Calculations on Sn substituting for Ga (site 2 of 3) in Ag3Ga2AlSe6 [I-4] (1 in 4) with DFT (r2SCAN) (remark: doubtful: the moment doesn't fit the electron count, so bands are partly filled on this k-mesh) yield a total spin moment ms of the cell of 0.759 Bohr magnetons and a largest local magnetic moment (spin contribution) of 0.117 Bohr magnetons.
With MS-B86bl, we obtain for the (001) face of OsSrO3 [C2/m] (16.4-Å-thick slab) an ionization potential of 3.92 eV.
Calculations on V substituting for Ge (site 2 of 2) in SnGe3O8 [C2/m] (1 in 9) with DFT (PBEsol) yield a total spin moment ms of the cell of 1 Bohr magnetons and a largest local magnetic moment (spin contribution) of 0.808 Bohr magnetons.
With HSE06+D3(BJ), we obtain for a chlorine atom occupying a selenium lattice site (ClSe) in Hg2CdS2Se [C2] (1 out of 4) (remark: doubtful: it includes the strain energy of another functional's geometry) a ΔE_sub of 0.49 eV.
With hybrid DFT (HSE06), we obtain for the (100) surface of BaSrRhO3 [C2/m] (6.5 Å film) a work function of 2.59 eV.
With DFT (PBEsol), we obtain for ordered Mg0.2Zn0.8Pt [P4/mmm] a softest optical mode frequency at q = 0 (negative if unstable) of 43.22 1/cm.
Calculations on Pd2Bi2TeSe [P21] with DFT (r2SCAN) yield a mass per unit volume of 9.581 g/cm3, a mean nearest-neighbour (NN) spacing of 2.725 Å, an a of 6.617 Å, a lattice constant b of 6.623 Å, a c of 6.623 Å and a β (conventional cell) of 90.31 °.
Calculations on Zr3Fe [Cmcm] with MACE-MPA-0 (machine-learned potential) yield an atomic volume of 19.9 Å3/atom. Experimentally, Zr3Fe (Cmcm) has a volume of 20.09 Å³/atom (diffraction).
With r2SCAN+D3(BJ), we obtain for Sc2K2As2O [I4/mmm] a theoretical energy separation between the highest filled and lowest empty states of 0.106 eV.
Calculations on Cd substituting for Ca in Ca2MnPd3As4 [P-4m2] (1 in 8) with DFT (PBEsol) yield a DOS near EF (about ±0.4 eV) of 0.447 states/eV per atom, an electron spin polarization in an energy window around EF of 8.07 % and a largest local magnetic moment (spin contribution) of 3.478 Bohr magnetons.
Calculations on a neutral titanium-on-platinum antisite defect (TiPt) (next to 2 Pt, 8 Si and 4 W) in Pt2WTiSi4 [P4/mmm] (supercell size: 32 atoms) with DFT (r2SCAN) yield a DOS near EF (about ±0.4 eV) of 0.517 states/eV per atom.
Calculations on a neutral O interstitial in Ga7P3AsSb3 [Cm] (42-atom cell, from the pure elements) with DFT (PBEsol) yield a formation energy E_f of -2.06 eV.
Calculations on the (001) face of NiPt8 [I4/mmm] (5.8-Å-thick slab) with DFT (PBEsol) yield a DOS near EF (about ±0.2 eV) of 1.743 states/eV per atom, an electron spin polarization in an energy window around EF of -7.68 % and a largest local magnetic moment (spin contribution) of 0.787 Bohr magnetons.
Calculations on the (101) surface of V2Ir3Zn [P4/mmm] (10.7 Å film) with hybrid DFT (HSE06) yield a work function of 4.27 eV.
Calculations on a neutral vacant gallium site (VGa) (site 3 of 3) in Ga4Au3La2Mg [P-4m2] (supercell size: 30 atoms) with r2SCAN+SOC yield a DOS near EF (about ±0.4 eV) of 0.481 states/eV per atom.
With vdW-DF2, we obtain for the neutral chlorine interstitial (Cl_i) in Cu3AsS4 [P-43m] (supercell size: 32 atoms) a DOS near EF (about ±0.4 eV) of 0.324 states/eV per atom.
With DFT (r2SCAN), we obtain for a neutral In vacancy (site 2 of 4) in In2AlN3 [Cm] (36-atom cell) a mean outward displacement of first-shell atoms from the defect site of 0.193 Å and a greatest distance moved by any host atom of 0.298 Å.
Calculations on neutral interstitial lanthanum (La_i) in BiLa4AsSe2 [P2/m] (supercell size: 32 atoms) with DFT (PBEsol) yield a DOS near EF (about ±0.4 eV) of 0.504 states/eV per atom.
With HSEsol, we obtain for the (11-20) face of Hf4C2AsSe [P-6m2] (8.5-Å-thick slab) a theoretical bandgap of 0.00 eV.
With MACE-MPA-0 (machine-learned potential), we obtain for a neutral vacant yttrium site (VY) in ZrYSb [I4/mmm] (30-atom simulation cell, with respect to the elemental phases) a formation energy E_f of 2.35 eV.
Calculations on Ni3CuIrTa [R3m] with hybrid DFT (HSE06) yield a polycrystalline longitudinal sound velocity of 5.389 km/s, a polycrystalline transverse sound velocity of 2.834 km/s and a Debye temperature derived from elastic moduli of 411.5 K.
With MS1, we obtain for the (110) surface of La5PSe4 [I4/mmm] (9.0 Å film) (remark: doubtful: it includes the strain energy of another functional's geometry) a γ_surf of 0.48 J/m2.
With PET-MAD-S 1.6 (machine-learned potential), we obtain for CaSrNF [R3m] a G_VRH of 42.31 GPa, a Young's modulus (Voigt–Reuss–Hill average) of 103.6 GPa, a second-order elastic constant C11 of 131.3 GPa, a second-order elastic constant C12 of 35.06 GPa, a second-order elastic constant C13 of 33.72 GPa and a second-order elastic constant C33 of 101.1 GPa.
Calculations on the (100) face of RhLaAsO [P4/nmm] (4.1-Å-thick slab) with PBEsol+DMFT yield a theoretical bandgap of 0.00 eV.